Simulation summary

| Compound | Space group | System | Theory | Remark | Result | measured |
|---|---|---|---|---|---|---|
| VSn | P6/mmm | (10-10) surface, 12.5 Å film | PBEsol | - | density of states N(E) averaged over approximately EF ± 0.2 eV 0.814 states/eV per atom | - |
| AuRh₂Ti₃ | #123 | Mn at the Ti position (next to 8 Rh and 4 Ti), 1 in every 12 substituted | HSE06 | - | substitutional energy 0.42 eV | - |
| ordered Si₀.₅Sn₀.₅(110) surface | #95 | H-terminated 8.5 Å slab | WC | - | CBM depth below vacuum 3.65 eV | - |
| ZnPd₅Ti₄ | #123 | neutral Ti vacancy defect (site 2 of 2), periodic cell with 40 atoms | BEEF-vdW | - | density of states N(E) averaged over approximately EF ± 0.4 eV 1.036 states/eV per atom | - |
| Ga₃PtY₄ | #8 | neutral Pt-on-Y antisite (next to 5 Ga and 2 Pt), 32-atom supercell, referenced to the pure elements | r2SCAN | - | formation energy 0.89 eV | - |
| Al₇NiCo₄Pt₂ | #6 | - | r2SCAN | - | calculated bandgap 0.00 eV | - |
| Pd₃Se | #1 | - | r2SCAN+rVV10 | - | density of states N(E) averaged over approximately EF ± 0.4 eV 0.456 states/eV per atom | - |
| ZnAl₁₁Fe₁₆Ge₄ | #107 | - | r2SCAN | - | density of states N(E) averaged over approximately EF ± 0.4 eV 0.809 states/eV per atom; spin polarisation in the vicinity of the Fermi level -7.32 %; largest on-site spin moment 2.510 μ_B | - |
| Zn₂SiO₄-V | - | As at the Zn position (site 2 of 3), 1 in every 8 substituted | r2SCAN | - | unit-cell edge length a 5.868 Å; b-axis length 11.61 Å; c-axis length 8.521 Å; mean distance between the dopant and its 6 nearest neighbours 2.204 Å; ΔV_atom/V_atom 4.474 % | - |
| Hf₂S(10-11) surface | #194 | film 11.2 angstroms in thickness | vdW-DF-cx | doubtful: it includes the strain energy of another functional's geometry | E_surf 2.30 J/m² | - |
| InS | #58 | - | MS1 | - | calculated max. energy gap near EF 1.742 eV; calculated HOMO-LUMO gap 1.742 eV | band gap = 1.9 eV (single crystal, 300 K, optical measurements) |
| ZrTi₂CrN₄ | #160 | - | PBEsol+DMFT | - | highest long-lived on-site d-electron moment in the paramagnetic (PM) phase 1.908 μ_B; max. instantaneous d moment 2.444 μ_B | - |
| ZnTe | #181 | Cr at the Zn position, 1 in every 12 substituted | HSE06 | doubtful: it includes the strain energy of another functional's geometry | substitutional energy 0.36 eV | - |
| ThTa2O7 | P-1 | neutral Th vacancy, 40-atom cell | r2SCAN+D3(BJ)-ATM | - | total magnetic moment per cell 2 μ_B; largest on-site spin moment 0.624 μ_B | - |
| Rh₃Ti₅ | #193 | - | r2SCAN | - | unit-cell edge length a 7.558 Å; c-axis length 5.064 Å | - |
| monoclinic Cu₂SiS₃ | - | - | PBEsol | - | cell volume per atom 17.1 Å³ per atom | - |
| Ru₃Nb₅ | #123 | neutral Nb-on-Ru antisite (site 2 of 2), Ru-rich limit, 32-atom supercell | vdW-DF3-opt2 | doubtful: it includes the strain energy of another functional's geometry | formation energy -0.35 eV | - |
| FeMnLa₃Sb₃O₁₄ | #166 | - | PBEsol | - | cell volume per atom 13.2 Å³ per atom | - |
| AlNi₂Mg(110) surface | #123 | film 6.1 angstroms in thickness | r2SCAN | - | average nearest-neighbor distance 2.449 Å; height difference between the highest and lowest nuclei in the film 4.528 Å; shortest interatomic distance d_min 2.310 Å | - |
| Rb2TeSe2 | Cmc21 | - | PBEsol | - | E_form -0.82 eV/atom | - |
| Nb₅Ta₂(110) surface | #139 | film 9.3 angstroms in thickness | HSE06 | - | vacuum work function 4.79 eV | - |
| Hf₃N₄(001) surface | #12 | film 10.8 angstroms in thickness | PBEsol | - | E_surf 1.42 J/m² | - |
| BiTeCl | P63mc | sheet, 1 layer | HSE06@PBE | - | calculated bandgap 2.42 eV | BiTeCl (P63mc): band gap = 0.77 eV (an absorption edge that doping may raise slightly, at 5 K, by infrared transmission, on thin flakes) |
| VAlO₄ | #12 | Ge at the vanadium position, 1 in every 6 substituted | PBEsol | - | total magnetic moment per cell 1.001 μ_B; largest on-site spin moment 0.451 μ_B | - |
| FeSmO₃ | #62 | - | PBEsol | - | unit-cell edge length a 5.328 Å; b-axis length 7.544 Å; c-axis length 5.331 Å; density 7.880 g/cm³; average nearest-neighbor distance 2.008 Å; shortest interatomic distance d_min 1.910 Å | a = 5.595, b = 7.707, c = 5.399 Å (powder XRD, on the paper's own axes), density = 7.257 g/cm³ (perovskite, from unit-cell volume) |
| Rh₂V | #62 | - | PBEsol | - | lowest ω_opt(Γ) (< 0 if imaginary) 69.60 cm-1 | - |
| IrYCa(110) surface | #216 | film 21.4 angstroms in thickness | r2SCAN | - | average nearest-neighbor distance 2.865 Å; height difference between the highest and lowest nuclei in the film 19.78 Å; shortest interatomic distance d_min 2.659 Å | - |
| Sr8Pd5Au | I-4 | - | HSE06 | - | density of states N(E) averaged over approximately EF ± 0.4 eV 0.397 states/eV per atom | - |
| CoIrSc₂(110) surface | #225 | film 6.7 angstroms in thickness | PET-OMat-S (machine-learned potential) | - | E_surf 1.69 J/m² | - |
| PdGeSe3 | C2/m | Sb substituting for Se (site 1 of 3), 1 in 18 | r2SCAN+rVV10 | - | unit-cell edge length a 14.63 Å; b-axis length 3.670 Å; c-axis length 9.475 Å; mean distance between the dopant and its 2 nearest neighbours 2.613 Å; ΔV_atom/V_atom 0.605 % | - |
| KCuCl2 | - | (11-20) film, about 10 Å thick (on the ordered crystal's own axes), with Rb for the outermost K | HISS | - | calculated minimum direct energy gap 5.446 eV | - |
| AgRa2ReS4O2 | I4/mmm | - | OFR2 | - | cell volume per atom 21.6 Å³ per atom | - |